{"formula": "Zn5SSe3Te", "sg": "Imm2", "xc": "r2SCAN+rVV10", "volume [Å³/atom]": 22.9}
{"formula": "AlCo3", "sg": "P-6m2", "xc": "MACE-MPA-0 (machine-learned potential)", "volume [Å³/atom]": 11.7}
{"formula": "PtRuGeSi", "sg": "Pmc21", "xc": "SevenNet-0 (machine-learned potential)", "volume [Å³/atom]": 15.4}
{"formula": "CuInGeSe4", "sg": "I-4", "case": "+2% (001) biaxial strain", "xc": "AM05", "volume [Å³/atom]": 25.9}
{"formula": "ordered CdS0.75Te0.25", "sg": "P3m1", "case": "-3.6% (0001) biaxial strain", "xc": "Stillinger-Weber (force field)", "volume [Å³/atom]": 25.5}
{"formula": "BaSnTi2O7", "sg": "Imma", "xc": "DFT-PBEsol", "volume [Å³/atom]": 12.3}
{"formula": "Cd4Se2STe", "sg": "Pmm2", "case": "-3% uniaxial strain along [100]", "xc": "PET-OMAD-S (machine-learned potential)", "volume [Å³/atom]": 28.3}
{"formula": "Fe3Co2Mn", "sg": "P4/mmm", "xc": "PET-OMat-S (machine-learned potential)", "volume [Å³/atom]": 11.4}
{"formula": "Pd", "observed": "volume = 14.71 Å³/atom (diffraction)", "xc": "DFT (r2SCAN)", "volume [Å³/atom]": 15.0}
{"formula": "Ba2SrTi3O9", "sg": "Cmmm", "case": "uniaxial strain ε = -0.75% along [001]", "xc": "rigid-ion Morse (force field)", "volume [Å³/atom]": 12.5}
{"formula": "ordered Ga0.5Al0.5Sb", "sg": "P3m1", "xc": "DFT-PBEsol", "volume [Å³/atom]": 28.8}
{"formula": "CoNiSi2", "sg": "Pmn21", "case": "-2% (100) biaxial strain", "xc": "PET-OMat-S (machine-learned potential)", "volume [Å³/atom]": 11.9}